Computed values

hexagonal Y3SiF5 [No. 189] / PET-MAD-S 1.6 (machine-learned potential) / stiffness matrix element C44: 9.61 GPa
tetragonal SnGe2 [No. 139] / LDA / atomic volume: 20.6 Å³ per atom
cubic Ti3AlSi [No. 221] / PET-MAD-S 1.6 (machine-learned potential) (remark: without LO-TO splitting) / highest optical phonon frequency at Γ: 614 cm-1
hexagonal TaC [No. 189], at the lattice parameters of TaN / PET-OMat-S (machine-learned potential) / G_Hill: 143.0 GPa / polycrystalline Young's modulus (Hill): 374.4 GPa / stiffness matrix element C11: 463.2 GPa / stiffness matrix element C12: 257.5 GPa / stiffness matrix element C13: 206.2 GPa / stiffness matrix element C33: 710.1 GPa [measured: unstrained TaC (Fm-3m): shear modulus 216 GPa (room-temperature experiment of Brown et al. 1966), Young's modulus 537 GPa (room-temperature experiment of Brown et al. 1966)]
rhombohedral PI3 [No. 148], uniaxially strained by -0.5% along [1-100] / HSE / calculated energy band gap: 2.67 eV
trigonal ScLuO3 [No. 156], under biaxial strain of +3.6% in the (0001) plane, other dimensions fixed / GGA-PBE / average in-plane stress (tensile positive): 12.47 GPa
trigonal YAl3Ga2N6 [No. 156] / MACE-MPA-0 (machine-learned potential) (remark: without LO-TO splitting) / highest optical phonon frequency at Γ: 707 cm-1
tetragonal Hf2SnSiO8 [No. 119], +2% (001) biaxial strain / GGA-PBEsol / calculated Eg^dir: 3.433 eV
monoclinic Ni3In2Sb2 [No. 8], under biaxial strain of +3% in the (010) plane, other dimensions fixed / GGA-PBE / density of electronic states g(E) within roughly 0.2 eV on either side of the Fermi level: 0.488 states/eV per atom / strain energy Es: 19.52 meV atom⁻¹ / average in-plane stress (tensile positive): 5.152 GPa
WCo7 [Pmm2] / GGA-PBE / atomic volume: 11.4 Å³ per atom
rhombohedral Sn2CSi [No. 160] / GGA-PBE / density: 5.271 g/cm^3 / average distance from each atom to its closest neighbor: 2.172 Å / lattice constant a: 3.920 Å / c-axis length: 19.71 Å / mean bond length between the C site and its 4 nearest neighbours: 2.242 Å
3C-SiC, under biaxial strain of +3% in the (111) plane, other dimensions fixed / GFN1-xTB (tight binding) / electron band mass: 0.44 mₑ [measured: unstrained SiC (cubic, F-43m): electron mass 0.345 m_e (average mass at X valley)]